{"compound": "γ-CuTi", "space_group": "P4/nmm, tetragonal", "system": "under +1.5% shear between [100] and [001]", "method": "HISS", "calculated energy band gap [eV]": 0.00}
{"compound": "Ga2SiSe", "space_group": "I-42d", "system": "-0.5% biaxial strain in the (100) plane", "method": "HSE06", "calculated energy band gap [eV]": 1.75}
{"compound": "intermetallic HfMo₅", "space_group": "P4/mmm, tetragonal", "method": "rev-vdW-DF2", "calculated energy band gap [eV]": 0.00}
{"compound": "InGa3P2As2", "space_group": "R3m", "method": "HSE06", "calculated energy band gap [eV]": 1.00}
{"compound": "magnesium molybdenum selenide (MgMoSe₄)", "space_group": "C2/c, monoclinic", "system": "biaxially strained by -1.5% in the (010) plane", "method": "HSE03", "calculated energy band gap [eV]": 0.00}
{"compound": "Y₄CS₂", "space_group": "Cmmm, orthorhombic", "method": "HSE03", "calculated energy band gap [eV]": 0.00}
{"compound": "ordered Cd₀.₅Zn₀.₅Te", "space_group": "I4̄2d, tetragonal", "method": "PBEsol", "calculated energy band gap [eV]": 0.89}
{"compound": "Ba2Au", "space_group": "R-3m", "method": "HSE06", "calculated energy band gap [eV]": 0.00}
{"compound": "Mo2RuAl", "space_group": "P4mm", "system": "on the lattice of Mo2RuCu", "method": "r²SCAN", "calculated energy band gap [eV]": 0.00}
{"compound": "ZrHfSe₃Te", "space_group": "P3m1, trigonal", "system": "-0.75% uniaxial deformation along [11̄00]", "method": "MVS", "calculated energy band gap [eV]": 0.00}
{"compound": "intermetallic ZrAl₂Ga", "space_group": "I4/mmm, tetragonal", "method": "HSEsol", "calculated energy band gap [eV]": 0.00}
{"compound": "scandium nickel rhodium silicide (ScNiRhSi₂)", "space_group": "I4̄m2, tetragonal", "method": "HSE06", "calculated energy band gap [eV]": 0.00}
{"compound": "intermetallic Mg₄LaY", "space_group": "F4̄3m, cubic", "method": "HSE03", "calculated energy band gap [eV]": 0.00}
{"compound": "intermetallic MoNiAl", "space_group": "P6̄m2, hexagonal", "method": "HSE06", "calculated energy band gap [eV]": 0.00}
{"compound": "strontium lutetium iron oxide (Sr₂LuFeO₆)", "space_group": "Fm3̄m, cubic", "method": "r²SCAN", "remark": "not the ground state; doubtful: two programs disagree under PBEsol", "calculated energy band gap [eV]": 0.83}
{"compound": "orthorhombic platinum monogermanide", "method": "mBEEF", "calculated energy band gap [eV]": 0.00, "measured": "band gap 0 eV (a metal, no gap)"}
{"compound": "manganese iridium cobalt germanide (MnIrCoGe)", "space_group": "F4̄3m, cubic", "system": "P = 3 GPa", "method": "PBEsol", "calculated energy band gap [eV]": 0.00}
{"compound": "cadmium copper zinc oxide (Cd₂CuZnO₄)", "space_group": "P4̄2m, tetragonal", "method": "HSE06", "remark": "doubtful", "calculated energy band gap [eV]": 1.45}
{"compound": "YNiB2", "space_group": "Amm2", "system": "+1.5% uniaxial strain along [100]", "method": "HSE06", "calculated energy band gap [eV]": 0.00}
{"compound": "strontium thorium iodide (SrThI₆)", "space_group": "R3̄, rhombohedral", "method": "r2SCAN0", "calculated energy band gap [eV]": 5.19}
{"compound": "scandium sodium telluride (ScNaTe₂)", "space_group": "P3̄m1, trigonal", "method": "HSE06", "calculated energy band gap [eV]": 1.48, "measured": "ScNaTe2 (R-3m): band gap 1.2 eV (powder, optical absorption)"}
{"compound": "1T-titanium disulphide", "space_group": "P3̄m1, trigonal", "method": "r2SCAN+rVV10", "remark": "doubtful: the gap is so narrow that the bands may be crossed or inverted", "calculated energy band gap [eV]": 0.13, "measured": "optical gap 0.7 eV (C6 (CdI2 type), 298 K, near-stoichiometric, slightly Ti-rich)"}
{"compound": "cesium strontium lead chloride (Cs₂SrPbCl₆)", "space_group": "Fm3̄m, cubic", "system": "at the lattice parameters of Cs₂SrCdCl₆", "method": "HSE06", "calculated energy band gap [eV]": 5.19}
{"compound": "Ga3AlAs2Sb2", "space_group": "Pmm2", "method": "HSE06", "calculated energy band gap [eV]": 0.84}